We ran revPBE on NiCo2Si6 [P-3m1] and found that its electronic density of states near the Fermi level (within about 0.2 eV) is 0.232 states/eV per atom.
When CsW2Se6 [Fd-3m] is calculated with PBE, the calculated density is 5.537 g cm⁻³, the average nearest-neighbor distance ⟨dNN⟩ is 2.684 Å, the a-axis lattice constant is 13.27 Å and the average distance from the Se site to its 2 nearest neighbors is 2.508 Å.
We ran LDA on Sr2HfSnO6 [Fm-3m] (at 3 GPa) and found that its average volume per atom is 13.0 Å³ per atom.
We ran rev-vdW-DF2 on GeBr4 [P-43m] (+1.5% biaxial strain in the (001) plane) and found that its elastic strain energy is 0.415 meV atom⁻¹ and its mean in-plane stress (negative in compression) is 0.159 GPa.
When PbBi2SnO6 [R32] (at 6 GPa) is calculated with PBE, the average volume per atom is 16.1 Å³ per atom.
We ran PBE on a two-dimensional crystal of MoReTe4 and found that its WF is 4.40 eV.
When unstrained ZnS (P63mc) is measured, the hole mass is 1.4 m_e (along c, top). We ran PBEsol on 2H-zinc sulfide (+3% uniaxial strain along [1-100]) and found that its orientationally averaged effective hole mass (harmonic average) is 0.442 m₀, its elastic strain energy is 4.949 meV atom⁻¹ and its tension-positive uniaxial stress is 2.826 GPa.
When SnGeSSe [Pm] (+1.5% biaxial strain in the (001) plane) is calculated with r²SCAN+rVV10, the orientationally averaged effective hole mass (harmonic average) is 0.588 m₀, the elastic strain energy is 2.872 meV atom⁻¹ and the mean in-plane stress (negative in compression) is 1.201 GPa.
We ran r²SCAN+rVV10 on SnGe2Sb2Te6 [R3m] and found that its average volume per atom is 30.7 Å³ per atom.
We ran PBE on TaTiRu2 [P4/mmm] (+1.5% biaxial strain in the (100) plane) and found that its electronic density of states near the Fermi level (within about 0.2 eV) is 0.801 states/eV per atom.
We ran PBE on Mn6Cu2CO [P4/mmm] and found that its electronic density of states near the Fermi level (within about 0.2 eV) is 0.658 states/eV per atom, its electron spin polarization in an energy window around EF is -11.54 % and its maximum site-projected spin moment is 3.145 μ_B.
We ran AM05 on CsCl-type TiCu (started as P4/mmm) and found that its electron spin polarization in an energy window around EF is -3.34 % and its maximum site-projected spin moment is 0.539 μ_B.